## B1 Pt2 Y1 (space group P6222)
r2SCAN results
remark: without LO-TO splitting
maximum zone-center phonon frequency (no LO-TO splitting): 675 cm^-1

## Cr1 O1 (space group Cccm)
r2SCAN+U results
remark: without LO-TO splitting
maximum zone-center phonon frequency (no LO-TO splitting): 673 cm^-1

## Mg5 N4 Zn1 (space group Pmmn)
r2SCAN results
remark: without LO-TO splitting
maximum zone-center phonon frequency (no LO-TO splitting): 626 cm^-1

## Ca2 Se4 Si1 (space group Ama2)
r2SCAN+rVV10 results
remark: without LO-TO splitting
maximum zone-center phonon frequency (no LO-TO splitting): 438 cm^-1

## O2 Si1 (space group C222)
r2SCAN results
remark: without LO-TO splitting
maximum zone-center phonon frequency (no LO-TO splitting): 1246 cm^-1
lab value: O2 Si1 (rutile (stishovite), P42/mnm): highest zone-centre phonon = 967 cm⁻¹ (Raman scattering)

## C1 N1 Ta2 (space group P4/mmm)
r2SCAN results
remark: has imaginary modes; without LO-TO splitting
maximum zone-center phonon frequency (no LO-TO splitting): 569 cm^-1

## Ca1 O6 Te1 Ti1 (space group P312)
r2SCAN results
remark: without LO-TO splitting
maximum zone-center phonon frequency (no LO-TO splitting): 695 cm^-1

## Al1 Pt1 Ta1 (space group F-43m)
r2SCAN results
remark: without LO-TO splitting
maximum zone-center phonon frequency (no LO-TO splitting): 290 cm^-1

## half-Heusler ZrIrAs (space group F-43m)
r2SCAN results
remark: without LO-TO splitting
maximum zone-center phonon frequency (no LO-TO splitting): 220 cm^-1

## Sr10Al4Si6O (space group Immm)
r2SCAN results
remark: has imaginary modes; without LO-TO splitting
maximum zone-center phonon frequency (no LO-TO splitting): 385 cm^-1

## S1 Se3 Sn4 (space group Pm)
r2SCAN+rVV10 results
remark: without LO-TO splitting
maximum zone-center phonon frequency (no LO-TO splitting): 253 cm^-1

## O3 Te1 (space group Pnna)
r2SCAN results
remark: without LO-TO splitting
maximum zone-center phonon frequency (no LO-TO splitting): 839 cm^-1

## Nb2 O6 Sr1 (space group P63/mcm)
r2SCAN results
remark: has imaginary modes; without LO-TO splitting
maximum zone-center phonon frequency (no LO-TO splitting): 743 cm^-1

## ZrMn2 (space group P63/mmc)
r2SCAN results
remark: without LO-TO splitting
maximum zone-center phonon frequency (no LO-TO splitting): 309 cm^-1

## Ba2LaTaO6 (space group C2/m)
r2SCAN results
remark: without LO-TO splitting
maximum zone-center phonon frequency (no LO-TO splitting): 784 cm^-1

## La1 O8 Rb1 W2 (space group C2/m)
r2SCAN results
remark: without LO-TO splitting
maximum zone-center phonon frequency (no LO-TO splitting): 920 cm^-1

## Ni2 P4 Zr9 (space group P4/mbm)
r2SCAN results
remark: without LO-TO splitting
maximum zone-center phonon frequency (no LO-TO splitting): 351 cm^-1

## Mg7 O24 Si8 (space group C2/m)
r2SCAN results
remark: without LO-TO splitting
maximum zone-center phonon frequency (no LO-TO splitting): 1146 cm^-1

## O4 Si1 V2 (space group Fd-3m)
r2SCAN+U results
remark: without LO-TO splitting
maximum zone-center phonon frequency (no LO-TO splitting): 860 cm^-1

## Mn4OF6 (space group P42/nmc)
r2SCAN+U results
remark: without LO-TO splitting
maximum zone-center phonon frequency (no LO-TO splitting): 513 cm^-1

## NH4MnPO4·H2O (space group Pnma)
r2SCAN+U+rVV10 results
remark: has imaginary modes; without LO-TO splitting
maximum zone-center phonon frequency (no LO-TO splitting): 3568 cm^-1

## Sc3MgRu2 (space group P4/mmm)
r2SCAN results
remark: without LO-TO splitting
maximum zone-center phonon frequency (no LO-TO splitting): 315 cm^-1

## Br3 Cs1 Ti1 (space group C2/m)
r2SCAN+U+rVV10 results
remark: without LO-TO splitting
maximum zone-center phonon frequency (no LO-TO splitting): 254 cm^-1

## MnInWO6 (space group P42nm)
r2SCAN+U results
remark: has imaginary modes; without LO-TO splitting
maximum zone-center phonon frequency (no LO-TO splitting): 846 cm^-1